Simulation summary

GW (G₀W₀@PBEsol) run on RbKTiCl6 [F-43m], +1% uniaxial strain along [001], other dimensions held finished: theoretical smallest direct gap = 4.728 eV
HSE run on rhombohedral BaTiO3 finished: theoretical smallest direct gap = 4.503 eV; vs observed: BaTiO3 (tetragonal, P4mm): smallest direct gap 3.05 eV (single crystal, 298 K, from k^2 extrapolation, optical absorption edge)
HSE06@PBE run on B2NP [Amm2], at 2 GPa finished: theoretical smallest direct gap = 1.697 eV
HSEsol run on trigonal In3PAs2 [P3m1, No. 156] finished: theoretical smallest direct gap = 0.599 eV; vs observed: In3PAs2 (alloy, F-43m): band gap 0.7 eV (0 K, transmission edge and photoluminescence)